Calculated properties

rhombohedral Bi$_{2}$Al$_{9}$CaSb$_{7}$Te (R3m) was studied in HSE06, where its calculated smallest valence-to-conduction band separation at the same k-point equals 1.28 eV.
Within HSE06, MoCsBr4 (P2/m) is found to have a calculated smallest valence-to-conduction band separation at the same k-point of 2.63 eV.
Measurements on Ba3Y4O9 (R3) find a band gap of 5.59 eV (powder, diffuse reflectance). Within HSE06, Ba3Y4O9 (R32) is found to have a calculated smallest valence-to-conduction band separation at the same k-point of 4.79 eV.
Within HSE06+D3, orthorhombic Cu$_{2}$BaO$_{4}$ (Fmmm) is found to have a calculated smallest valence-to-conduction band separation at the same k-point of 3.06 eV, a calculated E$_{g}$ (with SOC) of 2.71 eV, a volumetric mass density of 5.17 g/cm³ and a signed distance to the hull of all other phases (positive above) of 28 meV per atom.
When AlAs (zinc blende, F-43m) is measured, the smallest direct gap is 3.03 eV (300 K). When AlAs (zincblende, F-43m) is measured, the density is 3.76 g/cm³. Within r2SCANh, wurtzite aluminum arsenide is found to have a calculated smallest valence-to-conduction band separation at the same k-point of 2.77 eV and a volumetric mass density of 3.71 g/cm³.
monoclinic barium orthotitanate was studied in HSE06, where its calculated smallest valence-to-conduction band separation at the same k-point equals 5.86 eV.
Within r2SCANh, monoclinic ZnHgSi$_{2}$As$_{3}$P (Pc) is found to have a calculated smallest valence-to-conduction band separation at the same k-point of 1.82 eV, a calculated E$_{g}$ (with SOC) of 1.73 eV, a volumetric mass density of 5.48 g/cm³ and a signed distance to the hull of all other phases (positive above) of 28 meV per atom.
trigonal Mg$_{2}$SnCN$_{4}$ (P-3m1) was studied in HSE06, where its calculated smallest valence-to-conduction band separation at the same k-point equals 3.97 eV.